Calculated properties

When FeTe₂ (Pnnm, #58) is calculated with LAK, the V/N is 27.8 Å^3/atom. We ran r2SCAN+U on Li₄Mn₃OF₁₁ (P1, #1) and found that its V/N is 10.4 Å^3/atom. We ran r2SCAN on Mg₁₄AgAl (P4/mmm, #123) and found that its V/N is 21.4 Å^3/atom. We ran r2SCAN on NaBO₂ (R3̄c, #167) and found that its V/N is 10.7 Å^3/atom. Measurements on NaBO2 (R-3c) find a volume of 11.08 Å³/atom (diffraction). When Ta₂V₃Ge (P6₃/mmc, #194) is calculated with r2SCAN+rVV10, the V/N is 14.8 Å^3/atom. When chalcopyrite ZnGeSb₂ is calculated with HSE06+D3, the V/N is 27.3 Å^3/atom. We ran r2SCAN on CaRhGe₃ (I4mm, #107) and found that its V/N is 19.3 Å^3/atom. When La₅Sn₂O₁₂ (C2/m, #12) is calculated with r2SCAN, the V/N is 15.9 Å^3/atom. When In₄SbTe₃ (I4/mmm, #139) is calculated with r2SCAN+rVV10, the V/N is 29.0 Å^3/atom. We ran r2SCAN on Gd₂In (P6₃/mmc, #194) and found that its V/N is 28.9 Å^3/atom. Measurements on Gd2In (P63/mmc) find a volume of 28.57 Å³/atom (diffraction). When Cs₇TlPd₄I₂₄ (I4̄2m, #121) is calculated with HSEsol, the V/N is 39.8 Å^3/atom. When In₇CrAs₈S₃₂ (C2, #5) is calculated with r2SCAN+rVV10, the V/N is 25.1 Å^3/atom. We ran r2SCAN on ZnAlON (Pca2₁, #29) and found that its V/N is 11.0 Å^3/atom. When Ca₈Mn₈HfSi₇O₃₂ (Cm, #8) is calculated with HSE06, the V/N is 13.0 Å^3/atom. When Ti₇Sn(CO₃)₁₆ (P1̄, #2) is calculated with r2SCANh, the V/N is 11.5 Å^3/atom. When AgCd2GaS4 (Pmn21) is calculated with HSE06+D3, the V/N is 22.7 Å^3/atom. When AgCd2GaS4 (Pmn21) is measured, the volume is 23.30 Å³/atom (293 K, diffraction). When Hf5CN4 (R-3m) is calculated with r2SCAN, the V/N is 11.8 Å^3/atom. We ran r2SCANh on AgHg₈Zn₇O₁₆ (P1̄, #2) and found that its V/N is 13.5 Å^3/atom. When La₂URu₂ (P4/mbm, #127) is calculated with r2SCAN, the V/N is 23.2 Å^3/atom. When La₄Ni₃Ir (Pmm2, #25) is calculated with r2SCAN, the V/N is 23.1 Å^3/atom. When NiVO₄ (Cmcm, #63) is calculated with r2SCAN+U, the V/N is 11.2 Å^3/atom. When SnSb₄Se₇ (P3̄m1, #164) is calculated with HSE06+D3, the V/N is 25.5 Å^3/atom. When CeCuZnP₂ (P3m1, #156) is calculated with r2SCAN, the V/N is 18.9 Å^3/atom. We ran r2SCAN on La₂NiGaSi₂ (Imm2, #44) and found that its V/N is 21.5 Å^3/atom.